Computed values

| formula | space group | system | functional | remark | result | observed |
|---|---|---|---|---|---|---|
| Ga1 Ge1 | P6$_3$/mmc | - | GGA-PBE | - | mass density 5.813 g/cm³; average nearest-neighbor distance 2.742 Å; unit-cell edge length a 4.049 Å; lattice parameter c 5.728 Å; average Ga-site bond length (6 nearest neighbors) 2.742 Å | - |
| Al1 Ga2 N1 Sb2 | I-4m2 | +2% (110) biaxial strain, out-of-plane dimension fixed | PET-MAD-S 1.6 (machine-learned potential) | - | energy relative to the unstrained structure 8.050 meV/atom; average of the two in-plane principal stresses (tension taken as positive) 2.796 GPa | - |
| tetragonal LaOBiS$_2$ | - | - | HSE06@PBE | - | calculated minimum vertical band gap 1.268 eV | band gap = 1.1 eV (layered BiS2-type, ceramic, 300 K, ultraviolet photoemission) |
| HfTi3N4 | Cmmm | +2.25% shear strain between [100] and [010] | r²SCAN | - | calculated energy band gap 0.00 eV | - |
| MgZnO2 | Pmc21 | - | GGA-PBE | - | unit-cell edge length a 3.303 Å; b-axis lattice constant 5.673 Å; lattice parameter c 5.230 Å; mass density 4.123 g/cm³; average nearest-neighbor distance 1.988 Å; d$_{min}$(Zn–any atom) 1.996 Å | - |
| In1 Te1 | - | isolated sheet | HSE06@PBE | - | calculated energy band gap 1.80 eV | - |
| Al1 La2 O7 Ta1 | Cmmm | - | GGA-PBE | doubtful: it includes the strain energy of another functional's geometry | formation energy -2.75 eV per atom | - |
| W3Si | P42/nbc | - | MACE-MPA-0 (machine-learned potential) | - | cell volume per atom 14.9 Å³ per atom | - |
| Cd2 Se1 Te1 | P3m1 | (0001) plane strained biaxially by -1.6% | PBE+D3 | - | energy relative to the unstrained structure 3.693 meV/atom; average of the two in-plane principal stresses (tension taken as positive) -1.159 GPa | - |
| cubic BaZrO3 | Pm-3m | -0.5% uniaxial strain along [111] | HSE06@PBE | - | calculated energy band gap 4.94 eV | unstrained BaZrO3 (cubic perovskite, Pm-3m): band gap = 4.74 eV (UV-visible transmittance) |
| Ge5 Si3 | P3m1 | - | RPBE | doubtful: it includes the strain energy of another functional's geometry | formation energy 0.03 eV per atom | - |
| Pb2ZrRuO6 | R3m | - | SevenNet-0 (machine-learned potential) | - | cell volume per atom 13.9 Å³ per atom | - |